Calculated properties

When MgIrB in P6222 is calculated with DFT (r2SCAN), the average volume per atom is 12.6 A^3/atom.
When CoSi2O5 in P21 is calculated with r²SCAN+U, the maximum local moment m_max is 2.53 μB, the spontaneous magnetization is 0.00 T and the ferromagnetic stabilization energy relative to the lowest competing magnetic order is -16 meV per magnetic atom.
We ran hybrid DFT (HSE06) on KLu2F7 in Cmmm and found that its calculated minimum direct energy gap is 8.59 eV.
We ran DFT (r2SCAN) on NaFeP in P4/nmm (no spin) and found that its calculated VBM–CBM gap is 0.00 eV.
We ran r²SCAN+rVV10 on trigonal YOF and found that its total magnetic moment per atom is 0.00 μ_B/atom.
When Pb3(PO4)2 in Cm is calculated with DFT (PBE), the ρ is 7.03 g/cm³, the energy relative to competing phases is 31 meV atom⁻¹ and the cohesive energy (E_coh) is 4.99 eV/atom. Experimentally, Pb3(PO4)2 (low-temperature monoclinic, C2/c) has a density of 7.38 g/cm³ (single crystal, directly measured density).
When Tl2WO4 in P-3m1 is calculated with hybrid DFT (HSE06), the calculated VBM–CBM gap is 4.19 eV.
We ran DFT (PBE) on hexagonal Pd2Ge in P-62m and found that its K_0 is 153 GPa.
We ran r²SCAN linear response, Monte Carlo on K2MnPdCl6 in P4/m (transition: Néel) and found that its antiferromagnetic ordering temperature T_N from linear-response exchange parameters is 444 K.
We ran hybrid DFT (HSE06) on YbAlO3 in Pnma and found that its calculated VBM–CBM gap is 4.61 eV. In experiments on it, the optical gap is 5.0 eV (295 K, optical absorption edge).
We ran DFT (r2SCAN) on FeRh5 in P-3m1 and found that its total magnetic moment per atom is 0.58 μ_B/atom.
When NaBe2(BO3)F2 in P21 is calculated with DFT (r2SCAN), the average volume per atom is 10.2 A^3/atom. In the lab, NaBe2(BO3)F2 (C2) shows a volume of 10.66 Å³/atom (diffraction).
When Eu2TiO3Br in P4/nmm is calculated with DFT (PBE), the maximum local moment m_max is 6.67 μB, the spontaneous magnetization is 0.09 T and the absolute spin polarisation at the Fermi level is 80 %.
We ran HSEsol on Na2CuAs in Cmcm and found that its average volume per atom is 20.6 A^3/atom.
When Ca2BiVO6 in Cmc21 is calculated with DFT (r2SCAN), the average volume per atom is 14.7 A^3/atom.
We ran DFT (r2SCAN) on BeAl2GeO6 in P21 and found that its E_f is -2.80 eV/atom.
When MgMnF4 in P2/c is calculated with r²SCAN+U+rVV10, the average volume per atom is 11.6 A^3/atom.
We ran r²SCAN+U on orthorhombic Nd2NiO4 in Cmce and found that its average volume per atom is 13.1 A^3/atom. Measurements on Nd2NiO4 (Cmce) find a volume of 13.00 Å³/atom (diffraction).
We ran DFT (r2SCAN) on Mo3HSI3 in C2/m and found that its calculated VBM–CBM gap is 1.34 eV.
When Na5Ti3O8 in F222 is calculated with r²SCAN+U (remark: the magnetic order is undecided), the maximum local moment m_max is 0.35 μB, the spontaneous magnetization is 0.07 T and the ferromagnetic stabilization energy relative to the lowest competing magnetic order is 0.0 meV per magnetic atom.
We ran DFT (PBE) on CrVO(PO4) in C2/c and found that its ρ is 3.97 g/cm³ and its cohesive energy (E_coh) is 5.63 eV/atom.
When CuMn2SbO6 in R3 is calculated with DFT (r2SCAN), the maximum local moment m_max is 4.02 μB, the spontaneous magnetization is 0.84 T and the ferromagnetic stabilization energy relative to the lowest competing magnetic order is 0.0 meV per magnetic atom.
We ran DFT (r2SCAN) on CsAlO2 in Fd-3m and found that its E_f is -2.79 eV/atom.
We ran r²SCAN+rVV10 on LiGeCl3 in P213 and found that its E_f is -1.35 eV/atom.
We ran DFT (r2SCAN) on Sc6ZnSiO2 in Fm-3m and found that its total magnetic moment per atom is 0.00 μ_B/atom.
When KB2H7 in P212121 is calculated with DFT (r2SCAN), the energy relative to competing phases is 39 meV atom⁻¹.
We ran DFT (PBE) on NaNiRuB2 in F222 and found that its E_f is -0.01 eV/atom.
We ran DFT (r2SCAN) on Rb2NaMoF6 in Fm-3m and found that its maximum local moment m_max is 1.70 μB, its spontaneous magnetization is 0.00 T and its ferromagnetic stabilization energy relative to the lowest competing magnetic order is 0.0 meV per magnetic atom.
We ran DFT (r2SCAN) on CdSO4 in I41/amd and found that its ρ is 4.77 g/cm³, its energy relative to competing phases is 39 meV atom⁻¹ and its cohesive energy (E_coh) is 4.06 eV/atom. Experimentally, CdSO4 (Pmn21) has a density of 4.69 g/cm³ (293 K).
We ran DD-r²SCANH with spin-orbit coupling on CaLaH5 in R3m and found that its calculated VBM–CBM gap is 1.84 eV.
When LuAuGe in F-43m is calculated with hybrid DFT (HSE06), the calculated minimum direct energy gap is 0.27 eV.
We ran DFT (PBE) on TiFe in Cmmm and found that its maximum local moment m_max is 1.30 μB, its spontaneous magnetization is 0.13 T, its absolute spin polarisation at the Fermi level is 20 % and its ferromagnetic stabilization energy relative to the lowest competing magnetic order is 67 meV per magnetic atom.